Computed values

Formula  Symmetry  Case  Theory  Remark  Result  measured
rhombohedral GeTe  -  -  PBEsol  -  hole mass (harmonic mean over directions) 0.127 m_e  hole mass = 0.3 m_e (2e+20 carriers per cm³, density-of-states)
antifluorite Li$_2$Se  Fm$\bar{3}$m  +1% (001) biaxial strain  LDA  -  hole mass (harmonic mean over directions) 0.545 m_e; energy relative to the unstrained cell 0.719 meV/atom; mean in-plane stress, positive in tension 0.802 GPa  -
rhombohedral N$_2$SiZn  R3m  -1.5% (0001) biaxial strain  PBE+D3(BJ)  -  hole mass (harmonic mean over directions) 0.628 m_e; shear modulus (Hill average) 93.85 GPa; Young's modulus (Hill average) 242.6 GPa; elastic constant C11 350.7 GPa; elastic constant C12 127.2 GPa  -
calcite-type BGaO$_3$  -  -  r2SCAN  doubtful  hole mass (harmonic mean over directions) 1.389 m_e  -
wurtzite BeO  P63mc  -  PBE+D3(BJ)  -  hole mass (harmonic mean over directions) 0.904 m_e  -
zinc-blende InP  F-43m  -2.4% uniaxial strain along [110]  TPSS  -  hole mass (harmonic mean over directions) 0.118 m_e  unstrained InP (F-43m): hole mass = 0.56 m_e (300 K)
wurtzite OZn  P6$_3$mc  4 GPa  PBE  -  hole mass (harmonic mean over directions) 0.425 m_e  OZn (wurtzite, P63mc) at ambient pressure: hole mass = 0.59 m_e (single value)
cubic BAs  F-43m  -  PBEsol  -  hole mass (harmonic mean over directions) 0.228 m_e; shear modulus (Hill average) 127.8 GPa; Young's modulus (Hill average) 294.3 GPa; elastic constant C11 276.6 GPa; elastic constant C12 72.89 GPa; elastic constant C44 148.7 GPa  shear modulus = 128 GPa (cubic), Young's modulus = 388 GPa (cubic, single crystal), C11 = 291 GPa (single crystal, 295 K, picosecond interferometry), C12 = 76 GPa (single crystal, 295 K, picosecond interferometry), C44 = 149 GPa (cubic, single crystal, 298 K)
InAlP2  P3m1  on the lattice of GaAlP2  PBEsol  -  hole mass (harmonic mean over directions) 0.352 m_e  -
orthorhombic AlGa$_2$N$_4$Sc  Cmmm  -  r2SCAN+rVV10  doubtful  hole mass (harmonic mean over directions) 0.653 m_e  -
vacancy-ordered double perovskite Cl$_6$Cs$_2$Sn  Fm$\bar{3}$m  +1% (001) biaxial strain  PBEsol  doubtful  hole mass (harmonic mean over directions) 1.707 m_e  -
2H-SnS2  P-3m1  +2% biaxial strain in the (0001) plane  r2SCAN+D3(BJ)  -  hole mass (harmonic mean over directions) 0.542 m_e; energy relative to the unstrained cell 8.883 meV/atom; mean in-plane stress, positive in tension 3.047 GPa  -
tetragonal ordered CdS$_{0.5}$Se$_{0.5}$  P$\bar{4}$m2  under uniaxial strain of +2% in the [001] direction, other dimensions fixed  AM05  -  hole mass (harmonic mean over directions) 0.198 m_e; energy relative to the unstrained cell 0.831 meV/atom; uniaxial stress, positive in tension 1.300 GPa  -
wurtzite BeTe  -  -  LDA  -  hole mass (harmonic mean over directions) 0.347 m_e  -
tetragonal ordered Ge$_{0.5}$Si$_{0.5}$C  P$\bar{4}$m2  -  AM05  -  hole mass (harmonic mean over directions) 0.408 m_e  -
3C-CSi  F$\bar{4}$3m  uniaxially strained by +1.2% along [110]  GFN1-xTB (tight binding)  -  hole mass (harmonic mean over directions) 0.724 m_e; energy relative to the unstrained cell 1.754 meV/atom; uniaxial stress, positive in tension 4.154 GPa  unstrained CSi (3C, F-43m): hole mass = 0.45 m_e
cubic BaF$_2$  Fm$\bar{3}$m  using the PbF$_2$ cell parameters  GLLB-SC  doubtful  hole mass (harmonic mean over directions) 3.488 m_e  -
tetragonal AlBN$_2$  P$\bar{4}$m2  +1% (110) biaxial strain  PBE  -  hole mass (harmonic mean over directions) 0.704 m_e  -
rhombohedral BeHgS$_2$  R3m  uniaxially strained by +2.4% along [0001]  LAK  -  hole mass (harmonic mean over directions) 0.433 m_e; energy relative to the unstrained cell 5.029 meV/atom; uniaxial stress, positive in tension 3.359 GPa  -
trigonal ordered Mg$_{0.5}$Zn$_{0.5}$O  P3m1  under uniaxial strain of +4.5% in the [0001] direction, other dimensions fixed  PBEsol+D3  doubtful  hole mass (harmonic mean over directions) 0.740 m_e  -
beta-F$_2$Pb  -  -  GLLB-SC  doubtful  hole mass (harmonic mean over directions) 6.147 m_e  -
3R-AlCuO$_2$  -  uniaxially strained by +0.75% along [11$\bar{2}$0]  PBEsol  doubtful  hole mass (harmonic mean over directions) 2.053 m_e  unstrained AlCuO2 (delafossite 3R, R-3m): hole mass = 0.6 m_e (single crystal, in the basal plane, 300 K, ARPES)
wurtzite GeC  P63mc  -  TPSS  -  hole mass (harmonic mean over directions) 0.454 m_e  -
rock-salt MgO  -  uniaxially strained by +1.6% along [001]  LAK  -  hole mass (harmonic mean over directions) 0.914 m_e; energy relative to the unstrained cell 1.729 meV/atom; uniaxial stress, positive in tension 3.879 GPa  -
cubic Cl$_2$Pb  Fm$\bar{3}$m  -  PBEsol  -  hole mass (harmonic mean over directions) 1.315 m_e; shear modulus (Hill average) 12.83 GPa; Young's modulus (Hill average) 35.04 GPa; elastic constant C11 74.51 GPa; elastic constant C12 27.94 GPa  Cl2Pb (orthorhombic, Pnma): shear modulus = 10.24 GPa (298 K, Hill average of single-crystal constants, Brillouin scattering elastic constants)
tetragonal AsB$_2$Sb  P$\bar{4}$m2  -  PBEsol  -  hole mass (harmonic mean over directions) 0.218 m_e; shear modulus (Hill average) 102.9 GPa; Young's modulus (Hill average) 239.9 GPa; elastic constant C11 268.2 GPa; elastic constant C12 22.13 GPa  -
tetragonal Al$_2$AsBP$_2$  I$\bar{4}$m2  -  SCAN  -  hole mass (harmonic mean over directions) 0.306 m_e; shear modulus (Hill average) 62.23 GPa; Young's modulus (Hill average) 154.7 GPa; elastic constant C11 188.2 GPa; elastic constant C12 32.24 GPa  -
rhombohedral CNNaO  R3m  -  vdW-DF2  -  hole mass (harmonic mean over directions) 2.323 m_e  -
NaN3  R-3m  +1% uniaxial strain along [11-20]  PBEsol+D3(BJ)  -  hole mass (harmonic mean over directions) 2.371 m_e  -
InAl3P4  P-4m2  -  PBEsol+D3  -  hole mass (harmonic mean over directions) 0.305 m_e  -
zinc-blende SZn  -  1.5 GPa  PW91  -  hole mass (harmonic mean over directions) 0.370 m_e  SZn (zincblende, F-43m) at ambient pressure: hole mass = 0.59 m_e (300 K)
cubic Li$_3$Sb  Fm$\bar{3}$m  uniaxially strained by -0.8% along [110]  PBEsol  -  hole mass (harmonic mean over directions) 0.278 m_e; shear modulus (Hill average) 28.18 GPa; Young's modulus (Hill average) 66.42 GPa; energy relative to the unstrained cell 0.239 meV/atom; uniaxial stress, positive in tension -0.520 GPa  -